DFT results

| compound | symmetry | system | functional | remark | result | experimental value |
|---|---|---|---|---|---|---|
| WN2 (tungsten dinitride) | #227 | W-site vanadium, 25% V | HSE06 | doubtful | calculated largest E_g near the Fermi energy 1.159 eV; total magnetization of the cell 0.222 Bohr magnetons; largest local spin magnetic moment μ_spin 0.049 Bohr magnetons | - |
| Np4SO3 | #221 | - | PBEsol+U | - | largest local spin magnetic moment μ_spin 3.397 Bohr magnetons | - |
| Ga2Te5 (digallium pentatelluride) | #87 | (101) surface plane, 20.6 Å film | r2SCAN | - | surface formation energy 0.29 J m⁻² | - |
| rock-salt GaAs | Fm-3m | - | LDA | - | volume per atom 18.2 A^3/atom | GaAs (F-43m): volume = 22.59 Å³/atom (diffraction) |
| ZrTiPdIn | #99 | (110) surface plane, 6.4 Å film | HSEsol | doubtful: it includes the strain energy of another functional's geometry | surface formation energy 1.52 J m⁻² | - |
| Nb3Ru4In | #166 | Nb-site vanadium (8-fold site), 1 in 12 | SevenNet-l3i5 (machine-learned potential) | - | ΔE_sub -0.01 eV | - |
| Sb5Se5S2 | C2/m | (100) surface, 19.7 Å film | BEEF-vdW | - | average DOS within approximately ±0.2 eV of the Fermi level 0.319 states/eV per atom | - |
| Cd4ZnS4Te | #44 | (100) surface plane, 8.3 Å film | r2SCAN+rVV10 | - | electron affinity χ 4.04 eV | - |
| Mg3ZnO4 | #215 | O-site P, 1 in 16 | r2SCAN | - | total magnetization of the cell 0.999 Bohr magnetons; largest local spin magnetic moment μ_spin 0.333 Bohr magnetons | - |
| YMn2Ge2 | #139 | (100) surface plane, 3.9 Å film | HSE06 | - | calculated band gap E_g 0.00 eV | - |
| ZrNbGa | #129 | - | HSE06 | - | average DOS within approximately ±0.2 eV of the Fermi level 0.690 states/eV per atom | - |
| Ce2Si7 | #65 | Si-site Ga (4-fold site), 1 in 28 | PET-OMat-S (machine-learned potential) | - | ΔE_sub 0.20 eV | - |
| HfZrI3BrCl2 | P1 | - | HSE06+D3(BJ) | doubtful: the cells may differ in a second way, such as a distortion that only some of them made, so their differences needn't come from the stated change | calculated band gap E_g 0.69 eV | - |
| ScTiSnN | P63mc | neutral N vacancy, 32-atom cell | r2SCAN | - | average DOS within approximately ±0.4 eV of the Fermi level 0.525 states/eV per atom | - |
| Mg2Zn4SSe5 | P3m1 | Al substituting for Zn (site 4 of 4), 25% Al | PBEsol | doubtful | total magnetization of the cell 0.123 Bohr magnetons; largest local spin magnetic moment μ_spin 0.032 Bohr magnetons | - |
| NiAs-type barium monoxide | - | (10-10) surface plane, 9.7 Å film | mBEEF | - | ionization potential 1.95 eV | BaO (Fm-3m): ionisation energy = 5 eV (photoemission threshold) |